Calculated properties

r²SCAN gives Sr2Cu2Se (R-3m) a density of 4.95 g/cm³, an energy above competing phases of 89 meV/atom, a cohesive energy of 3.68 eV/atom and a states at Fermi level of 0.31 per eV per atom.

LDA gives Pd$_3$Ga (Pm$\bar{3}$m) a net magnetic moment of 0.00 μB per atom.

r2SCAN+rVV10 predicts that tetragonal BiOBr (P4/nmm) has a hole mass in the heaviest direction of 4.26 mₑ, a holes' distance to the next band at their edge of 0.43 eV, an electrons' least distance to the next band, among the states near their edge of 0.44 eV, a holes' least distance to the next band, among the states near their edge of 0.08 eV, a mean mass of the heavier carrier of 1.18 mₑ and a ratio of the heavier carrier's mean mass to the lighter one's of 3.24.

r²SCAN gives YC (Fm-3m) a formation energy of -0.08 eV per atom.

r2SCAN+rVV10 gives Tl$_3$LaCu$_2$S$_4$ (C2/m) (temperature: 300) a lattice thermal conductivity in its best direction at 300 K by the Boltzmann equation in r2SCAN of 0.75 W/(m K), a lattice thermal conductivity in its worst direction at 300 K by the Boltzmann equation in r2SCAN of 0.33 W/(m K), a ratio of the best direction's lattice thermal conductivity to the worst's at 300 K by the Boltzmann equation in r2SCAN of 2.25, a mean lattice thermal conductivity with one isotope of each element at 300 K by the Boltzmann equation in r2SCAN of 0.49 W/(m K), a mean width of the phonons, as a share of their frequency, in r2SCAN with dispersion forces at 300 K of 6.6 % and a share of the lattice thermal conductivity that is tunnelling between modes in r2SCAN with dispersion forces at 300 K of 32 %.

LDA against the same mixture predicts that β-Ni3Sb (Fm-3m) (compare: mixture) has an energy in LDA above the mixture of its competing phases of 24 meV per atom.

a calculation of effective masses (r2SCAN on HSE06's structure, without spin-orbit coupling) predicts that BiAlTeO6 (Pna21) has a distance from the holes' edge to the other spin's of 0.00 eV.

PBE, from the optical spectrum predicts that Mg3Sn (I4/mmm) (wavelength: 180, thickness: 10) has a plasma energy of the free electrons of 6.10 eV.

r2SCAN+rVV10 gives η-Ti3N2 (R-3m) a volume of 11.1 Å³ per atom.

r2SCAN+rVV10 predicts that Ag$_3$TeI (Pmm2) has a mean electron effective mass of 0.12 electron masses.

r²SCAN predicts that LiBiPt$_2$O$_4$ (P4/nmm) has a density of 10.70 g/cm³, an energy above competing phases of -27 meV/atom and a cohesive energy of 4.46 eV/atom.

Boltzmann equation in r2SCAN predicts that fluorite-type RaF$_2$ has a mean lattice thermal conductivity in r2SCAN at 300 K of 8.63 W/(m K).

r2SCAN, at 0 K, by one route predicts that orthorhombic perovskite KCdF$_3$ has a spontaneous polarisation of 0.0 μC/cm².

linear response in PBEsol gives HfGe$_2$ (Cmcm) an electron-phonon coupling λ of 0.35.

r²SCAN gives Na23Ba6B30 (Pmmm) a volume of 22.6 Å³ per atom.

derived from VASP (r2SCAN) and from harmonic phonons (PBEsol) predicts that LiMoB4 (P6/mmm) has a harmonic heat capacity per volume at 298 K by PBEsol of 2.95 MJ/(m³·K).

r²SCAN predicts that Cs$_2$W$_2$O$_7$ (P2$_1$/c) has an electronic permittivity of 3.31, a lowest optical vibration at Γ of 22 cm⁻¹ and a highest vibration at Γ, with the longitudinal shift of 963 cm⁻¹.

r²SCAN gives K$_6$PdTe$_2$ (Immm) an electronic permittivity of 3.97.

LDA predicts that Cs$_2$LiInCl$_6$ (Fm$\bar{3}$m) has a depth of absorption at 30.4 nm by TDDFT of 84.3 nm, a depth of absorption at 58.4 nm by TDDFT of 10.6 nm, a reflectance at 30.4 nm by TDDFT of 0.33 %, a reflectance at 58.4 nm by TDDFT of 12.3 % and a depth of absorption at 30.4 nm over that at 58.4 nm of 8.0.

time-dependent LDA gives EuCl5 (Cmmm) a main peak of electron energy loss by TDDFT of 20.5 eV.

Boltzmann equation in PET-MAD, on a structure that the potential relaxed and DFT didn't predicts that Li6O2(O2) (C2/m) (temperature: 300) has a share of the lattice thermal conductivity that is tunnelling between modes at 300 K by the Boltzmann equation in a learned potential of 12 %, a share of the heat-carrying phonons' scattering that is by four-phonon collisions at 300 K by the Boltzmann equation in a learned potential of 10 % and a free path beyond which half of the heat is carried at 300 K by the Boltzmann equation in a learned potential of 8.2 nm.

HSE06, of the electrons alone, at long wavelengths predicts that NaBeH$_3$ (P2$_1$2$_1$2$_1$) has a birefringence of 0.086 and a refractive index of 1.662.

r²SCAN predicts that CrB-type VB (Cmcm) has a spin polarisation of the current, negative for the minority spin of 0.0 %.

PBEsol with the coupling to phonons gives TaV$_2$Os (Fm$\bar{3}$m) a Sommerfeld coefficient γ of 4.90 mJ/(mol K²).

r²SCAN gives BaB$_2$C$_6$ (P6/mmm) a density of 3.16 g/cm³, an energy above competing phases of -18 meV/atom, a cohesive energy of 6.93 eV/atom and a states at Fermi level of 0.04 per eV per atom.

r2SCAN+rVV10 predicts that CaNiSi (Pnma) (no spin) has a volume of 19.0 Å³ per atom.

Experiment gives NaCoO2 (R-3m) a thermal conductivity of 37 W/(m K) (in the basal plane, 300 K). Boltzmann equation in PET-MAD, on a structure that the potential relaxed and DFT didn't gives NaCoO$_2$ (P6$_3$/mmc) (temperature: 300) a mean lattice thermal conductivity at 300 K by the Boltzmann equation in a learned potential of 34.78 W/(m K), a lattice thermal conductivity in its best direction at 300 K by the Boltzmann equation in a learned potential of 47.84 W/(m K), a lattice thermal conductivity in its worst direction at 300 K by the Boltzmann equation in a learned potential of 8.65 W/(m K), a ratio of the best direction's lattice thermal conductivity to the worst's at 300 K by the Boltzmann equation in a learned potential of 5.53, a mean lattice thermal conductivity with one isotope of each element at 300 K by the Boltzmann equation in a learned potential of 34.80 W/(m K) and a mean width of the phonons, as a share of their frequency, at 300 K by the Boltzmann equation in a learned potential of 0.8 %.

r2SCAN, for the best-conducting or the mean polarisation gives SrPtCd$_2$ (Cmcm) an energy of the lowest plasmon for the best-conducting or the mean polarisation of 7.64 eV.

rev-vdW-DF2 predicts that SnGeO$_3$ (R$\bar{3}$) has a calculated band gap of 2.32 eV.

r²SCAN predicts that LuNiSi3 (Cmmm) has a volume of 15.6 Å³ per atom.

Experimentally, V2O5 (Pmmn) has a density of 3.36 g/cm³ (293 K) and a cohesive energy of 5.56 eV per atom. r2SCAN+rVV10 predicts that V2O5 (P4/nmm) has a density of 3.48 g/cm³, an energy above competing phases of 21 meV/atom and a cohesive energy of 5.92 eV/atom.

r2SCAN+rVV10 gives Cs$_2$PdCl$_5$ (P4/mmm) a width of the hyperbolic range of photon energy of 1.82 eV, a least plasma energy over polarisations of 0.14 eV and a plasmonic quality −ε1/ε2 at 633 nm of 0.00.